Simulation summary

Formula, Symmetry, System, experiment, Method, Remark, Result
MgCu2SiS4, Pmn21, -, "a = 7.563, b = 6.448, c = 6.179 Å (293 K, diffraction, on the paper's own axes), density 3.392 g/cm³ (orthorhombic, from X-ray cell)", HSE06, -, cell parameter a 7.563 Å; cell parameter along the b axis 6.466 Å; unit cell dimension c 6.195 Å; mass density 3.373 g/cm^3; avg. NN distance rNN 2.216 Å; distance from magnesium to the closest atom in its first coordination shell 2.431 Å
VGe2, P6222, -1% biaxial strain in the (0001) plane, "VGe2 (C40 (CrSi2 type), P6222): a = 4.806, c = 6.634 Å (metastable, synthesized at high pressure, X-ray powder diffraction)", r2SCAN, -, cell parameter a 4.729 Å; unit cell dimension c 6.587 Å; mass density 7.661 g/cm^3; avg. NN distance rNN 2.583 Å; distance from germanium to the closest atom in its first coordination shell 2.581 Å; maximum first-shell bond length around germanium 2.738 Å
Cu4Ti3, I4/mmm, -2.4% equibiaxial strain in (001), "unstrained Cu4Ti3 (I4/mmm): a = 3.12, c = 19.94 Å (diffraction)", r2SCAN, -, cell parameter a 3.041 Å; unit cell dimension c 20.38 Å; mass density 7.009 g/cm^3; avg. NN distance rNN 2.547 Å; distance from titanium to the closest atom in its first coordination shell 2.596 Å; maximum first-shell bond length around titanium 3.240 Å
MoMg2O5, Cmcm, under an applied pressure of 5 GPa, -, r2SCAN, -, cell parameter a 3.811 Å; cell parameter along the b axis 9.780 Å; unit cell dimension c 9.778 Å; mass density 4.093 g/cm^3; avg. NN distance rNN 1.911 Å; distance from magnesium to the closest atom in its first coordination shell 1.973 Å
Ti6SiC2, P-6, -, -, r2SCAN, -, cell parameter a 6.479 Å; unit cell dimension c 3.184 Å; mass density 4.867 g/cm^3; avg. NN distance rNN 2.347 Å
Sn4GeSi7, P3m1, -, -, r2SCAN, -, cell parameter a 4.099 Å; unit cell dimension c 20.41 Å; mass density 4.160 g/cm^3; avg. NN distance rNN 2.477 Å
Mo6Ta5Nb, Immm, -, -, r2SCAN, -, cell parameter a 4.547 Å; cell parameter along the b axis 6.429 Å; unit cell dimension c 13.66 Å; mass density 13.09 g/cm^3; avg. NN distance rNN 2.782 Å; distance from niobium to the closest atom in its first coordination shell 2.782 Å
brookite TiO2, Pbca, -, "a = 9.19 Å (oP24, on the paper's own axes), density 4 g/cm³ (brookite, arkansite variety, rounded value)", r2SCAN, -, cell parameter a 5.151 Å; cell parameter along the b axis 9.195 Å; unit cell dimension c 5.459 Å; mass density 4.104 g/cm^3; avg. NN distance rNN 1.889 Å; distance from oxygen to the closest atom in its first coordination shell 1.871 Å
ordered Sr0.25Ca0.75Cu, P3m1, -, -, r2SCAN, -, cell parameter a 4.188 Å; unit cell dimension c 14.53 Å; mass density 3.477 g/cm^3; avg. NN distance rNN 2.743 Å; distance from strontium to the closest atom in its first coordination shell 3.183 Å; maximum first-shell bond length around strontium 3.187 Å
Ni3Co, P-6m2, +1% equibiaxial strain in (0001), -, r2SCAN, -, cell parameter a 2.485 Å; unit cell dimension c 8.023 Å; mass density 9.097 g/cm^3; avg. NN distance rNN 2.460 Å; distance from nickel to the closest atom in its first coordination shell 2.455 Å; maximum first-shell bond length around nickel 2.485 Å
Al2Cu2ZnTe6, P1, -, -, r2SCAN, -, cell parameter a 7.266 Å; cell parameter along the b axis 7.269 Å; unit cell dimension c 8.044 Å; mass density 5.297 g/cm^3; avg. NN distance rNN 2.573 Å
A15 IrNb3, -, +1% uniaxial deformation along [111], "unstrained IrNb3 (Pm-3n): a = 5.135 Å (experimental value quoted from ICSD 640833), density 11.52 g/cm³", r2SCAN, -, cell parameter a 5.153 Å; mass density 11.43 g/cm^3; avg. NN distance rNN 2.650 Å; distance from iridium to the closest atom in its first coordination shell 2.869 Å; maximum first-shell bond length around iridium 2.892 Å; mean transverse normal strain -0.332 %
Mg2CdZnO4, Pm, +0.8% uniaxial strain along [100], -, PBEsol, -, cell parameter a 5.362 Å; cell parameter along the b axis 3.321 Å; unit cell dimension c 5.799 Å; mass density 4.670 g/cm^3; avg. NN distance rNN 1.991 Å; distance from magnesium to the closest atom in its first coordination shell 1.931 Å
wurtzite-stannite SnHgAg2Se4, -, -1% uniaxial deformation along [001], "SnHgAg2Se4 (Pmn21): a = 8.461, b = 7.34, c = 6.99 Å (diffraction, on the paper's own axes); unstrained SnHgAg2Se4 (orthorhombic, Pmn21): density 6.523 g/cm³ (calculated from X-ray cell)", r2SCAN, -, cell parameter a 8.499 Å; cell parameter along the b axis 7.530 Å; unit cell dimension c 7.032 Å; mass density 6.279 g/cm^3; avg. NN distance rNN 2.588 Å; distance from mercury to the closest atom in its first coordination shell 2.652 Å
Hf3S5Se, Cm, -, -, HSE06+D3, -, cell parameter a 13.72 Å; cell parameter along the b axis 3.636 Å; unit cell dimension c 8.771 Å; mass density 6.143 g/cm^3; avg. NN distance rNN 2.538 Å; β (conventional cell) 106.8 degrees
Zr4O4TeS3, I4mm, -, -, r2SCAN+D3(BJ), -, cell parameter a 4.944 Å; unit cell dimension c 16.38 Å; mass density 5.413 g/cm^3; avg. NN distance rNN 2.377 Å
51R-SiC, R3m, -, "a = 3.08, c = 129 Å (51R), density 3.218 g/cm³ (51R, 300 K)", r2SCAN, -, cell parameter a 3.078 Å; unit cell dimension c 128.4 Å; mass density 3.225 g/cm^3; avg. NN distance rNN 1.884 Å; distance from silicon to the closest atom in its first coordination shell 1.883 Å; maximum first-shell bond length around silicon 1.893 Å
Nb5BaO8, P4/m, -0.75% equibiaxial strain in (001), -, r2SCAN, -, cell parameter a 6.573 Å; unit cell dimension c 4.128 Å; mass density 6.795 g/cm^3; avg. NN distance rNN 2.127 Å; distance from oxygen to the closest atom in its first coordination shell 2.067 Å; maximum first-shell bond length around oxygen 2.142 Å
IrTe6Br3, R-3c, +0.75% uniaxial deformation along [0001], "unstrained IrTe6Br3 (R-3c): a = 14.624, c = 9.848 Å (X-ray cell quoted from ICSD 423673)", r2SCAN+rVV10, -, cell parameter a 14.76 Å; unit cell dimension c 9.919 Å; mass density 6.372 g/cm^3; avg. NN distance rNN 2.757 Å; distance from iridium to the closest atom in its first coordination shell 2.681 Å; maximum first-shell bond length around iridium 2.681 Å
Cd3BeMg2Te6, P3m1, -1% equibiaxial strain in (0001), -, HSE06, -, cell parameter a 4.459 Å; unit cell dimension c 22.45 Å; mass density 4.986 g/cm^3; avg. NN distance rNN 2.715 Å; distance from magnesium to the closest atom in its first coordination shell 2.762 Å; maximum first-shell bond length around magnesium 2.798 Å
BiSnIn2Au, P3m1, -, -, r2SCAN, -, cell parameter a 4.543 Å; unit cell dimension c 7.665 Å; mass density 9.141 g/cm^3; avg. NN distance rNN 2.875 Å
In5GaP3As3, Cm, -, -, r2SCAN, -, cell parameter a 18.31 Å; cell parameter along the b axis 4.193 Å; unit cell dimension c 8.375 Å; mass density 5.101 g/cm^3; avg. NN distance rNN 2.520 Å; β (conventional cell) 103.2 degrees
C6H8N2, P21/c, -, -, r2SCAN+D3(BJ), doubtful, cell parameter a 5.470 Å
L12 Al3Pu, -, -, "a = 4.262 Å (Cu3Au type), density 6.862 g/cm³ (cubic, form stable above 1483 K, X-ray density)", PBEsol, -, cell parameter a 4.208 Å; mass density 7.245 g/cm^3; avg. NN distance rNN 2.975 Å
Cr2Te2BrI, Pmm2, no spin, -, rev-vdW-DF2, -, cell parameter a 3.480 Å; cell parameter along the b axis 5.137 Å; unit cell dimension c 8.611 Å; mass density 6.104 g/cm^3; avg. NN distance rNN 2.557 Å
Au4PtCr3, P2/m, +2.4% uniaxial deformation along [100], -, PBEsol, -, cell parameter a 5.728 Å; cell parameter along the b axis 3.866 Å; unit cell dimension c 5.632 Å; mass density 15.16 g/cm^3; avg. NN distance rNN 2.765 Å; distance from platinum to the closest atom in its first coordination shell 2.795 Å
Nb3B2, P4/mbm, -, "a = 6.185, c = 3.28 Å (tetragonal), density 8 g/cm³ (X-ray)", r2SCAN, -, cell parameter a 6.206 Å; unit cell dimension c 3.291 Å; mass density 7.870 g/cm^3; avg. NN distance rNN 2.229 Å; distance from niobium to the closest atom in its first coordination shell 2.453 Å; maximum first-shell bond length around niobium 2.813 Å
PtCr, Pmma, -1% equibiaxial strain in (001), -, r2SCAN, -, cell parameter a 4.379 Å; cell parameter along the b axis 2.727 Å; unit cell dimension c 4.797 Å; mass density 14.33 g/cm^3; avg. NN distance rNN 2.669 Å; distance from platinum to the closest atom in its first coordination shell 2.669 Å
CoRu5Ta2, P4/mmm, -, -, r2SCAN, -, cell parameter a 3.847 Å; unit cell dimension c 7.641 Å; mass density 13.60 g/cm^3; avg. NN distance rNN 2.687 Å; distance from ruthenium to the closest atom in its first coordination shell 2.676 Å; maximum first-shell bond length around ruthenium 2.746 Å
HoCo3B2, P6/mmm, -, a = 5.026 Å (298 K), PBEsol, -, cell parameter a 4.938 Å; unit cell dimension c 2.959 Å; mass density 9.653 g/cm^3; avg. NN distance rNN 2.187 Å
RhMnNi2Se8, C2/m, at 2 GPa, -, r2SCAN+rVV10, not the ground state, cell parameter a 12.41 Å; cell parameter along the b axis 7.129 Å; unit cell dimension c 5.006 Å; mass density 6.800 g/cm^3; avg. NN distance rNN 2.398 Å; distance from rhodium to the closest atom in its first coordination shell 2.446 Å
VZnInF6, P312, FM spin arrangement, -, r2SCAN, -, cell parameter a 5.356 Å; unit cell dimension c 5.803 Å; mass density 3.975 g/cm^3; avg. NN distance rNN 2.049 Å